Formula; Space group; System; Theory; Remark; Result; experiment
Mg2PN3; Cmc21; Co substituting for P, 12.5% Co; DFT-HSE06; -; "calculated maximum gap around the Fermi energy 2.423 eV; calculated occupied-unoccupied gap 2.423 eV"; undoped Mg2PN3 (Cmc21): band gap = 5.3 eV (powder, N K-edge X-ray emission and absorption spectroscopy)
ordered Sr0.75Ca0.25O; Cmmm, #65; cadmium-for-calcium substitution (CdCa), 1 in 4; DSH; -; "calculated maximum gap around the Fermi energy 6.132 eV; calculated occupied-unoccupied gap 6.132 eV"; -
copper diarsenate; C2/c, #15; neutral missing oxygen atom (VO) (site 3 of 4), 44-atom cell; optPBE-vdW; "not the ground state; doubtful: the moment doesn't fit the electron count, so bands are partly filled on this k-mesh"; "calculated maximum gap around the Fermi energy 1.058 eV; calculated occupied-unoccupied gap 0.000 eV"; -
germanium-III; -; substitutional tin dopant (SnGe) (site 1 of 2), 1 in 48; DFT-HSE06; -; "calculated maximum gap around the Fermi energy 0.849 eV; calculated occupied-unoccupied gap 0.849 eV"; -
cesium chlorostannate; P-3m1, #164; neutral interstitial cesium (Cs_i), 27-atom cell; DFT-HSE06; -; "calculated maximum gap around the Fermi energy 2.467 eV; calculated occupied-unoccupied gap 0.885 eV; net μ_spin per cell 1 μB; maximum atom-resolved spin moment 0.296 μB"; undoped Cs2SnCl6 (vacancy-ordered double perovskite, Fm-3m): band gap = 3.9 eV
EuI2; P21/c; Cl substituting for I (4-fold site), 1 in 16; DFT-HSE06; -; "calculated maximum gap around the Fermi energy 3.138 eV; calculated occupied-unoccupied gap 3.138 eV; net μ_spin per cell 56 μB; maximum atom-resolved spin moment 6.741 μB"; -
ordered ZnS0.25Te0.75; P3m1, #156; antimony-for-tellurium substitution (SbTe) (site 2 of 3), 1 in 12; AM05; doubtful; calculated maximum gap around the Fermi energy 0.464 eV; -
Zn3V2O8; Cmce; -; r²SCAN+rVV10; -; "calculated maximum gap around the Fermi energy 3.039 eV; calculated occupied-unoccupied gap 3.039 eV"; band gap = 2.96 eV (powder, UV-vis absorption edge with integrating sphere)
NbGaF6; R-3, #148; vanadium-for-niobium substitution, 1 in 4; DFT-PBEsol; -; "calculated maximum gap around the Fermi energy 1.775 eV; calculated occupied-unoccupied gap 1.351 eV"; -
La2HfZrO7; Imma, #74; -; DFT-HSE06; -; "calculated maximum gap around the Fermi energy 5.721 eV; calculated occupied-unoccupied gap 5.721 eV"; -
TlCu2BiCl6; R-3; -; DFT (LDA); doubtful: it relaxed to a cell whose proportions differ from the given one's by over 8%; "calculated maximum gap around the Fermi energy 1.680 eV; calculated occupied-unoccupied gap 1.680 eV"; -
ordered CdSe0.5Te0.5; Pmm2, #25; neutral missing cadmium atom (VCd) (site 3 of 6), 24-atom cell; DFT-HSE06; doubtful: the cell, or its vacuum, may be too small for this result; "calculated maximum gap around the Fermi energy 1.586 eV; calculated occupied-unoccupied gap 1.586 eV"; -
K3CrO8; I-42m, #121; cesium-for-potassium substitution (CsK) (12-fold site), 1 in 6; DFT-PBEsol; -; "calculated maximum gap around the Fermi energy 1.643 eV; calculated occupied-unoccupied gap 1.643 eV"; -
zinc(II) bromide; -; neutral missing zinc atom (VZn) in a sheet, 36-atom cell; HISS; doubtful; calculated maximum gap around the Fermi energy 2.429 eV; -
YAgS2; P3m1, #156; -; DFT-HSE06; -; "calculated maximum gap around the Fermi energy 3.137 eV; calculated occupied-unoccupied gap 3.137 eV"; -
K2AgVSe4; Fddd, #70; arsenic-for-selenium substitution (As_Se), 1 in 16; DFT-HSE06; -; "calculated maximum gap around the Fermi energy 1.035 eV; calculated occupied-unoccupied gap 1.035 eV; net μ_spin per cell 1 μB; maximum atom-resolved spin moment 0.344 μB"; -